{"compound": "TiHfN(0 1 0)", "space_group": "Cmmm, #65", "system": "7.5 Å film", "method": "r²SCAN+rVV10", "mean density of states in a window of roughly ±0.2 eV centred on E_F [states/eV per atom]": 0.813}
{"compound": "MoW", "space_group": "Cmmm, #65", "method": "GGA-PBE", "mean density of states in a window of roughly ±0.2 eV centred on E_F [states/eV per atom]": 0.537, "Fermi velocity averaged over the Fermi surface [10⁵ m/s]": 7.568}
{"compound": "B2 FeAl", "method": "DFT-LDA", "mean density of states in a window of roughly ±0.2 eV centred on E_F [states/eV per atom]": 1.137, "Fermi velocity averaged over the Fermi surface [10⁵ m/s]": 3.170, "near-E_F spin polarization [%]": -59.90, "max. atomic spin moment m_s [μ_B]": 0.623, "expt.": "ordered moment = 0 μB (for Fe)"}
{"compound": "Ta2HfO6", "space_group": "P-3m1, #164", "method": "GGA-PBE", "mean density of states in a window of roughly ±0.2 eV centred on E_F [states/eV per atom]": 0.333}
{"compound": "hexagonal Pd2As(10-10)", "system": "5.8 Å film", "method": "GGA-PBEsol", "mean density of states in a window of roughly ±0.2 eV centred on E_F [states/eV per atom]": 0.462}
{"compound": "TaSiAs", "space_group": "P4/nmm, #129", "method": "rVV10", "mean density of states in a window of roughly ±0.2 eV centred on E_F [states/eV per atom]": 0.254}
{"compound": "LaY", "space_group": "P-6m2", "method": "GGA-PBE", "mean density of states in a window of roughly ±0.2 eV centred on E_F [states/eV per atom]": 1.635}
{"compound": "NiZrSi2(1 0 0)", "space_group": "Pmn21, #31", "system": "9.6 Å film", "method": "GGA-PBE", "mean density of states in a window of roughly ±0.2 eV centred on E_F [states/eV per atom]": 0.416}
{"compound": "Ti2Sn", "space_group": "P63/mmc", "system": "(11-20) surface, 4.7 Å film", "method": "GGA-PBE", "mean density of states in a window of roughly ±0.2 eV centred on E_F [states/eV per atom]": 1.282}
{"compound": "B1 SiC", "method": "r2SCAN meta-GGA", "mean density of states in a window of roughly ±0.2 eV centred on E_F [states/eV per atom]": 0.117}
{"compound": "MnNiP", "space_group": "Pnma", "system": "(010) surface, 3.4 Å film", "method": "GGA-PBE", "mean density of states in a window of roughly ±0.2 eV centred on E_F [states/eV per atom]": 0.738, "near-E_F spin polarization [%]": -53.57, "max. atomic spin moment m_s [μ_B]": 2.977}
{"compound": "Ag(0 0 1)", "space_group": "Fm-3m, #225", "system": "10.4 Å film", "method": "DFT-LDA", "mean density of states in a window of roughly ±0.2 eV centred on E_F [states/eV per atom]": 0.265}
{"compound": "PdSe(11-20)", "space_group": "P63/mmc, #194", "system": "3.8 Å film", "method": "r2SCAN meta-GGA", "mean density of states in a window of roughly ±0.2 eV centred on E_F [states/eV per atom]": 0.897}
{"compound": "MnP-type WP", "method": "DFT-LDA", "mean density of states in a window of roughly ±0.2 eV centred on E_F [states/eV per atom]": 0.398}
{"compound": "B3N2P", "space_group": "Cm", "system": "(010) surface, 8.0 Å film", "method": "GGA-PBE", "mean density of states in a window of roughly ±0.2 eV centred on E_F [states/eV per atom]": 0.068}
{"compound": "WNbSi4", "space_group": "C2/m, #12", "method": "GGA-PBE", "mean density of states in a window of roughly ±0.2 eV centred on E_F [states/eV per atom]": 0.255}
{"compound": "B2 CoFe", "space_group": "Pm-3m", "method": "AM05", "mean density of states in a window of roughly ±0.2 eV centred on E_F [states/eV per atom]": 0.724, "Fermi velocity averaged over the Fermi surface [10⁵ m/s]": 3.786, "near-E_F spin polarization [%]": -55.64, "max. atomic spin moment m_s [μ_B]": 2.768, "expt.": "ordered moment = 3.05 μB (ordered CsCl type, for Fe, approximate)"}
{"compound": "MoWSi4(1 1 0)", "space_group": "P4/mmm, #123", "system": "4.5 Å film", "method": "GGA-PBEsol", "mean density of states in a window of roughly ±0.2 eV centred on E_F [states/eV per atom]": 0.698}
{"compound": "Ta2AsP", "space_group": "Imm2", "system": "(010) surface, 5.1 Å film", "method": "GGA-PBE", "mean density of states in a window of roughly ±0.2 eV centred on E_F [states/eV per atom]": 0.930}
{"compound": "HfTa2Nb2C5", "space_group": "Imm2", "system": "(010) surface, 4.5 Å film", "method": "r2SCAN meta-GGA", "remark": "doubtful: the k-mesh, or the interpolation on it, may be too coarse", "mean density of states in a window of roughly ±0.2 eV centred on E_F [states/eV per atom]": 0.342}
{"compound": "TiNbRu2", "space_group": "P4/mmm", "system": "(110) surface, 8.6 Å film", "method": "GGA-PBE", "remark": "doubtful", "mean density of states in a window of roughly ±0.2 eV centred on E_F [states/eV per atom]": 0.766}
{"compound": "ZrSi2-type HfGe2(0 0 1)", "system": "7.5 Å film", "method": "r2SCAN meta-GGA", "mean density of states in a window of roughly ±0.2 eV centred on E_F [states/eV per atom]": 0.377}
{"compound": "WVZrC2(11-20)", "space_group": "R3m, #160", "system": "9.3 Å film", "method": "GGA-PBEsol", "mean density of states in a window of roughly ±0.2 eV centred on E_F [states/eV per atom]": 0.671}
{"compound": "CoPd", "space_group": "R-3m", "system": "(11-20) surface, 9.2 Å film", "method": "GGA-PBE", "mean density of states in a window of roughly ±0.2 eV centred on E_F [states/eV per atom]": 1.230, "near-E_F spin polarization [%]": -71.37, "max. atomic spin moment m_s [μ_B]": 2.030}